Computed values

Crystal  Space group  Case  Theory  Remark  Result  experiment
cubic manganese aluminum  Pm3̄m, No. 221  Mn-site Ti, 1 in every 16 substituted  r²SCAN  -  density of states within about 0.4 eV of the Fermi level 0.516 states/eV per atom; spin polarisation near the Fermi level -35.43 %; largest spin moment on one atom 3.465 μB  -
NiAl  P3m1  -  GGA-PBEsol  -  density of states within about 0.4 eV of the Fermi level 0.665 states/eV per atom  -
orthorhombic strontium peroxide  Cmcm, No. 63  Sr-site La, 1 in every 12 substituted  WC  doubtful: it includes the strain energy of another functional's geometry  substitution energy -1.65 eV  -
tetragonal SnSc₆MgN₈  P4̄2m, No. 111  N-site C (next to 1 Mg and 3 Sc), 1 in every 16 substituted  GGA-PBEsol  -  net spin moment of the cell 1 μB; largest spin moment on one atom 0.505 μB  -
Zr6Ti12O  R-3m  -  MACE-MPA-0 (machine-learned potential)  -  elastic constant C44 32.66 GPa; Poisson's ratio (Hill average) 0.380; longitudinal speed of sound in a polycrystal 5.324 km/s; transverse speed of sound in a polycrystal 2.342 km/s; elastic Debye temperature 297.8 K  -
hexagonal PtBaTe  P6₃/mmc, No. 194  -  TM  -  calculated gap between filled and empty levels 0.000 eV  -
Ba2Zn2PAsO  Cm  (010) surface, 8.1 Å film  GAM  doubtful: it includes the strain energy of another functional's geometry  surface energy 0.62 J/m²  -
tetragonal TiGeO₄  I4₁md, No. 109  -  DD-r2SCANH  -  calculated widest gap near the Fermi level 3.591 eV; calculated gap between filled and empty levels 3.591 eV  -
monoclinic Cd₃Zn₃Mg₄Se₈Te₂  Cm, No. 8  -  GGA-PBEsol  -  volume 26.8 Å³ per atom  -
scheelite-type scandium vanadate  I4₁/a, No. 88  -  HISS  -  calculated smallest direct gap 4.848 eV  ScVO4 (I41/amd): optical gap = 3.49 eV (77 K, lowest band of the luminescence excitation spectrum)
monoclinic ordered CdSe₀.₆₂₅Te₀.₃₇₅  Pm, No. 6  Se-site Cl (site 1 of 5), 1 in every 10 substituted  DFT-LDA  doubtful: it includes the strain energy of another functional's geometry  substitution energy 0.31 eV  -
ilmenite-type sodium manganese trichloride  -  -  HSE  -  largest spin moment on one atom 4.629 μB  -
hexagonal CaSr₅Se₆  P6̄2m, No. 189  -  MACE-MPA-0 (machine-learned potential)  -  energy of formation -1.95 eV per atom  -
rhombohedral In₃GaMg₂O₈  R3m, No. 160  -  r²SCAN  -  onset of strong absorption (10 per μm) 3.896 eV; reflectance at 589 nm 11.04 %; refractive index at 589 nm 1.995; extinction coefficient at 589 nm 0.001; refractive index at 193 nm 2.106; extinction coefficient at 193 nm 0.538  -
orthorhombic Sn₂NiMg  Cmmm, No. 65  (100) surface plane, 4.6 Å thick layer  PBEsol+DMFT  -  largest lasting moment of a d shell in the paramagnet 0.037 μB; largest instantaneous moment of a d shell 0.903 μB; mass enhancement of the quasiparticles 1.078  -
InSeF  C2/m  -  r2SCAN+D3(BJ)  -  mean electron mass 0.25 electron masses  -
trigonal ordered Hf₁.₅Zr₀.₅N  P3̄m1, No. 164  N-site O (next to 6 Hf), 1 in every 12 substituted  r2SCAN+rVV10  -  density of states within about 0.4 eV of the Fermi level 0.586 states/eV per atom  -
trigonal Fe₂CaBa₃O₉  P3̄m1, No. 164  -  SCAN+rVV10  -  calculated widest gap near the Fermi level 1.060 eV; calculated gap between filled and empty levels 1.060 eV  -
monoclinic IrLaO₄  P2₁/c, No. 14  Ir-site Rh, 1 in every 4 substituted  r²SCAN  doubtful: the cells may be in different spin or electronic states, so their differences needn't come from the stated change  substitution energy -0.34 eV  -
orthorhombic Co₅MoTi₆  Immm, No. 71  (001) surface plane, 12.6 Å thick layer  r²SCAN  doubtful  surface energy 2.34 J/m²  -
cubic CrW  Pm3̄m, No. 221  -  r²SCAN  -  lattice constant a 3.011 Å  -
monoclinic Hf₂CsBr₉  P2/c, No. 13  Br-site Te (site 2 of 5), 1 in every 36 substituted  r2SCAN+D3(BJ)  -  net spin moment of the cell 1 μB; largest spin moment on one atom 0.545 μB  -
rhombohedral Ti₂ScLiO₆  R3, No. 146  neutral Sc on the Li site, 40-atom supercell  GGA-PBEsol  -  net spin moment of the cell 2 μB; largest spin moment on one atom 0.218 μB  -
tetragonal platinum monoboride  I4/mmm, No. 139  (100) surface plane, 9.5 Å thick layer  GGA-PBEsol  -  surface energy 2.23 J/m²  -